DFT results

Sn3STe2 (P-3m1, No. 164), ε_[0001] = -1%, uniaxial
functional: DFT (PBE)
remark: without LO-TO splitting
highest Γ-point phonon frequency: 173 cm⁻¹

rock salt ScBi (Fm-3m, No. 225)
functional: DFT (PBEsol)
remark: without LO-TO splitting
highest Γ-point phonon frequency: 195 cm⁻¹

ordered CdS0.2Se0.8 (R3m, No. 160)
functional: MACE-MPA-0 (machine-learned potential)
remark: without LO-TO splitting
highest Γ-point phonon frequency: 252 cm⁻¹

cubic CaF2, strained +6.75% in shear between [001] and [110]
functional: revPBE
remark: without LO-TO splitting
highest Γ-point phonon frequency: 299 cm⁻¹
expt.: unstrained CaF2 (fluorite, Fm-3m): highest zone-centre phonon 323 cm⁻¹ (single crystal, 300 K, Raman spectroscopy)